As4 In8 N1 Sb3 (P3m1, no. 156)
functional: DFT-PBE
density of states within about 0.4 eV of the Fermi level: 0.104 states/eV per atom

C1 Hf1 Mo1 N1 (P3m1, no. 156)
functional: MACE-MPA-0 (machine-learned potential)
shear modulus (Hill average): 94.56 GPa
Young's modulus (Hill average): 252.9 GPa
elastic constant C11: 432.0 GPa
elastic constant C12: 162.8 GPa
elastic constant C13: 142.3 GPa
elastic constant C33: 585.9 GPa

intermetallic Cu2NiSn (Pmmn, no. 59), +1.5% biaxial strain in the (001) plane
functional: DFT-PBEsol
volume: 13.4 Å³ per atom
lab value: unstrained Cu2NiSn (Fm-3m): volume = 13.26 Å³/atom (diffraction)

wurtzite cadmium telluride
functional: DFT-PBEsol
bulk modulus: 41 GPa
lab value: CdTe (zincblende, F-43m): bulk modulus = 42 GPa (powder, high-pressure XRD)

half-Heusler NiMnSb
functional: DFT (LDA)
density of states within about 0.2 eV of the Fermi level: 0.266 states/eV per atom
mean Fermi velocity: 7.583 10⁵ m/s
spin polarisation near the Fermi level: 82.44 %
largest spin moment on one atom: 3.530 μB
lab value: ordered moment = 3.85 μB (for Mn, XMCD sum rules)

rutile NbO2 (P42/mnm)
functional: DFT-PBE
volume: 12.0 Å³ per atom
lab value: NbO2 (I41/a): volume = 11.71 Å³/atom (diffraction)

Pb2ZrTiO6 (Pmm2), +0.5% biaxial strain in the (100) plane
functional: DFT-PBEsol
longest distance from O to its first shell of neighbours: 2.110 Å
strain normal to the (100) plane: -0.389 %

intermetallic NiCu (Fdd2, no. 43)
functional: RPBE
net moment: 0.17 μB per atom

Bi2 S1 Sb2 Te5 (C2/m, no. 12)
functional: MACE-MPA-0+D3(BJ) (machine-learned potential)
lowest optical phonon at the zone centre (negative if imaginary): 37.63 cm⁻¹

tin disulfide, 2D sheet, +0.75% biaxial strain in its plane
functional: DFT (LDA)
calculated smallest direct gap: 1.754 eV

scandium aluminate (R3m, no. 160)
functional: DFT-r2SCAN
energy of formation: -3.31 eV per atom

rhenium tungsten molybdenum oxide ReWMo2O12 (I4mm, no. 107), -1.2% uniaxial strain along [001]
functional: DFT-PBEsol
mean transverse strain: 0.217 %

CsYNi4As4 (C2/m)
functional: DFT (LDA)
volume: 19.1 Å³ per atom

C2 N3 Nb6 Si1 (Amm2, no. 38), +1.6% uniaxial strain along [001]
functional: LAK
density of states within about 0.4 eV of the Fermi level: 0.468 states/eV per atom

Ca1 Hf1 O6 Ru1 Sr1 (F-43m, no. 216)
functional: DFT-PBE
net moment: 0.20 μB per atom

AgAl (P3m1)
functional: EAM (force field)
remark: doubtful: it relaxed to a cell whose proportions differ from the given one's by over 8%
volume: 16.8 Å³ per atom
lab value: AgAl (R-3m): volume = 17.18 Å³/atom (diffraction)